Compound; Space group; System; Method; Remark; Result; measured
Al₅RhIr₄; #83; -; r2SCAN; -; average DOS within approximately ±0.2 eV of the Fermi level 0.261 states/eV per atom; -
Ta₃B₄; #71; -; r2SCAN; -; volume per atom 10.3 Å³ per atom; volume 10.30 Å³/atom (diffraction)
Mg₄RbSb₃; #123; at 2 GPa; r2SCAN; without LO-TO splitting; highest optical phonon frequency at Γ 290 cm⁻¹; -
GaBiS2; P2/c; -; PET-OMat-S (machine-learned potential); -; ΔEf -0.39 eV atom⁻¹; -
Cu₄RbS₃; #123; -; PBEsol; -; bulk elastic modulus 52 GPa; -
CsClF₆; #148; +0.8% biaxial strain in the (0001) plane; r²SCAN+D3(BJ)-ATM; without LO-TO splitting; highest optical phonon frequency at Γ 578 cm⁻¹; -
delta-tungsten mononitride; -; -; r2SCAN; -; "elastic stiffness constant C33 721.1 GPa; elastic stiffness constant C44 119.0 GPa; Voigt-Reuss-Hill Poisson ratio ν_VRH 0.311; polycrystalline longitudinal sound velocity 6.276 km s⁻¹; polycrystalline transverse sound velocity 3.286 km s⁻¹; Debye temperature from elastic constants 503.9 K"; -
Ir₂VNb; #123; -; HSE06; -; theoretical electronic band gap 0.00 eV; -
Cs2Na2MgZnO4; C2; -; LDA; -; ΔEf -1.72 eV atom⁻¹; -
TaFePbSrO₆; #216; -; HSE06; not the ground state; volume per atom 12.6 Å³ per atom; -
MgSrCs₂Br₆; #225; -; HSE06; -; "unit-cell parameter a 11.36 Å; theoretical density 3.885 g/cm^3; mean nearest-neighbour (NN) spacing 2.980 Å"; -
Zn₂Pd₃Hf; #123; -; HSE06; -; volume per atom 15.7 Å³ per atom; -
In₂K₃I₅; #12; -; GW (G0W0 from PBEsol); -; theoretical electronic band gap 3.34 eV; -
PtIr₃Mo₄; #35; -; PET-OMat-S (machine-learned potential); -; ΔEf -0.35 eV atom⁻¹; -
KBrCl2; R-3m; -; LDA; without LO-TO splitting; highest optical phonon frequency at Γ 286 cm⁻¹; -
ordered Ba₀.₅Ca₀.₅; #166; -; r2SCAN; -; "average DOS within approximately ±0.2 eV of the Fermi level 1.327 states/eV per atom; mean Fermi speed 2.745 10⁵ m/s; Drude plasma energy ħω_p averaged over directions 2.389 eV; Drude plasma frequency for light polarized in the basal plane 2.548 eV; ħω_p,c 2.034 eV; bulk resistivity × MFP, directional mean 30.79 10⁻¹⁶ Ω m²"; -
Ag₄ScY; #12; -; PBEsol; -; "average DOS within approximately ±0.2 eV of the Fermi level 0.406 states/eV per atom; G_VRH 39.34 GPa; polycrystalline Young's modulus (Hill) 103.7 GPa; Voigt-Reuss-Hill Poisson ratio ν_VRH 0.318; polycrystalline longitudinal sound velocity 4.264 km s⁻¹; polycrystalline transverse sound velocity 2.201 km s⁻¹"; -
Sr2RuH6; Fm-3m; +1% biaxial strain in the (001) plane; LDA; -; volume per atom 11.7 Å³ per atom; unstrained Sr2RuH6 (Fm-3m): volume 12.19 Å³/atom (diffraction)
Ga₂Cu₂YLa; #164; -; optB86b-vdW; -; average DOS within approximately ±0.2 eV of the Fermi level 0.855 states/eV per atom; -
InRbO₂; #160; -; optB86b-vdW; -; ΔEf -1.71 eV atom⁻¹; -
AlSr; #63; -; HSE06; doubtful: it includes the strain energy of another functional's geometry; ΔEf -0.19 eV atom⁻¹; -
BeGa2SiN4; I-42m; -; PBEsol; -; "lowest zone-center optical phonon frequency (negative if imaginary) 217.7 cm⁻¹; mean clamped-ion dielectric constant 5.170; long-wavelength index of refraction (isotropic average) 2.274; extraordinary minus ordinary refractive index 0.023"; -
AlBaNaH₆; #216; -; rSCAN; -; harmonic mean of the directional hole effective masses 0.726 m_0; -
Au₃Pd; #69; -; r2SCAN; -; volume per atom 16.8 Å³ per atom; -
Co₂KP₂; #139; -; PBEsol; -; ΔEf -0.64 eV atom⁻¹; -
wurtzite zinc telluride; -; -0.75% uniaxial strain along [11-20]; r²SCAN0; -; theoretical electronic band gap 3.21 eV; ZnTe (P63mc): band gap 2.3 eV (nanostructure, micro-photoluminescence of single nanowires at room temperature)
SnCeMg; #139; -; r2SCAN; doubtful; volume per atom 28.1 Å³ per atom; -
ordered Fe₃Sn₀.₅Ge₀.₅; #123; on the lattice of Fe6AlGe; BEEF-vdW; -; net magnetic moment μ 1.60 μB per atom; -
RuRhZnSn; F-43m; -; OFR2; -; volume per atom 14.7 Å³ per atom; -
Mo₄TiNb₃; #123; -; HSE06; -; theoretical electronic band gap 0.00 eV; -
LaGaIn2O6; R-3; -; optPBE-vdW; -; lowest zone-center optical phonon frequency (negative if imaginary) 101.1 cm⁻¹; -
Sn₇Ge₄Si; #156; -; OFR2; -; theoretical electronic band gap 0.00 eV; -